Computed values

With SevenNet-0 (machine-learned potential), we obtain for tetragonal In₂CuO₄ (P4/ncc) (constrained to the Bi₂CuO₄ lattice) a minimum optical phonon frequency ω_min at the Γ point (imaginary modes negative) of 17.41 cm⁻¹.
With vdW-DF3-opt2, we obtain for B2 RuAl (Pm3̄m) (biaxially strained by +0.75% in the (110) plane) a density of states within about 0.2 eV of the Fermi energy of 0.808 states/eV per atom, a Fermi-surface average of v_F of 5.478 10⁵ m/s, an elastic strain energy of 1.879 meV per atom and a mean biaxial stress (tension positive) of 2.953 GPa.
With DFT (PBEsol), we obtain for trigonal LaScNi₂Ga₂ (P3̄m1) (constrained to the LaScNi₂Sn₂ lattice) a calculated energy gap of 0.0 eV.
Calculations on Ga3Al4P6As (R3m) with BEEF-vdW yield a calculated energy gap of 1.4 eV.
Calculations on rhombohedral WB₂ (R3̄m) with DFT (PBEsol) (remark: without LO-TO splitting) yield a highest phonon wavenumber at q = 0 (without LO–TO splitting) of 923 cm⁻¹.
Calculations on orthorhombic BaYPt₂ (Amm2) with DFT (PBEsol) (remark: without LO-TO splitting) yield a highest phonon wavenumber at q = 0 (without LO–TO splitting) of 141 cm⁻¹.
Calculations on orthorhombic Cd₆S₅Se (C222) with HSE06 hybrid DFT yield a calculated minimum direct band gap of 1.996 eV.
Calculations on tetragonal NaInGa₂S₄ (I4/m) with HISS yield a hole effective mass (harmonic mean over directions) of 1.521 m_0, a G_H of 9.95 GPa, an E_VRH of 27.18 GPa, a highest Γ-point phonon frequency of the simulation cell of 399.9 cm⁻¹ and a ν_H of 0.365.
With DFT-LDA, we obtain for KBO2 (C2/m) a calculated energy gap of 4.8 eV.
Experimentally, CuSbS2 (Pnma) has a formation enthalpy of -126.9 kJ/mol, or -0.3288 eV/atom (powder, 298 K, EMF with a Cu+ solid electrolyte). With HSE06 hybrid DFT, we obtain for chalcostibite CuSbS₂ (remark: doubtful: it includes the strain energy of another functional's geometry) an enthalpy of formation of -0.3 eV atom⁻¹.
With HSE06 hybrid DFT, we obtain for tetragonal Ti₄PtLi (P4/mmm) (biaxially strained by -2.4% in the (110) plane) a calculated energy gap of 0.0 eV.
Calculations on orthorhombic Pt₃CdO₆ (Cmmm) with DFT (PBEsol) yield a cell volume per atom of 12 Å³ per atom.
Calculations on tetragonal Ca₂MgNSb (P4/mmm) with PET-OMat-S (machine-learned potential) yield a B_0 of 60 GPa.
Calculations on trigonal TiCrSi₃C₅ (P3m1) with HSEsol yield a net magnetization of 0.2 μB per atom.
With r2SCAN meta-GGA, we obtain for trigonal SrH₂CdO₂Cl₂ (P3m1) (remark: doubtful) a hole effective mass (harmonic mean over directions) of 3.071 m_0.
With DFT (PBEsol), we obtain for rhombohedral Si₅CGe₄ (R3m) (-3% [0001] uniaxial strain) a minimum optical phonon frequency ω_min at the Γ point (imaginary modes negative) of 56.35 cm⁻¹.
Calculations on RbKS (F-43m) with TPSS yield a calculated energy gap of 2.6 eV.
With r2SCAN meta-GGA, we obtain for Al3PSb2 (P3m1) an enthalpy of formation of -0.3 eV atom⁻¹.
Calculations on Na2YSbS4 (P2/m) with DFT (PBEsol) yield an enthalpy of formation of -1.3 eV atom⁻¹.
Calculations on cubic Pd₃Cd (Pm3̄m) with PET-MAD-S 1.6 (machine-learned potential) yield a minimum optical phonon frequency ω_min at the Γ point (imaginary modes negative) of 132.2 cm⁻¹.
Calculations on orthorhombic Ca₂Zn₄SiGe₃ (Amm2) with r2SCAN meta-GGA yield a calculated energy gap of 0.0 eV.
Calculations on trigonal Sn₃Ge₈Pb (P3m1) (biaxially strained by -2.25% in the (112̄0) plane) with r2SCAN+rVV10 yield a cell volume per atom of 26 Å³ per atom.
With PET-OMat-S (machine-learned potential), we obtain for Ga5AlSb6 (C222) a Debye temperature derived from elastic moduli of 258.9 K.
Calculations on trigonal SnSi₇ (P3m1) with AM05 yield a density of states within about 0.2 eV of the Fermi energy of 0.102 states/eV per atom.